Compound & Space group & System & lab value & Method & Remark & Result \\
\hline
indium monotelluride (InTe) & Fm-3m & - & - & DFT-PBE & the same as without the splitting, since it is a metal in PBE & NAC-corrected ω_max at Γ 77.0 cm^-1 \\
B1 sodium iodide & - & - & zone-centre TO phonon 117 cm⁻¹ (infrared reflectivity oscillator fit) & PET-OMat, harmonic, on a structure that the potential relaxed and DFT didn't & - & zone-centre transverse optical phonon frequency 101 cm^-1 \\
orthorhombic dicalcium germanide & - & r²SCAN-relaxed geometry & - & QSGW with the vertex & - & theoretical smallest direct band-gap energy Eg,dir 0.94 eV \\
tetragonal perovskite BTO & - & - & volume 12.85 Å³/atom (diffraction) & DFT-PBE & - & V/N 13 Å³ per atom \\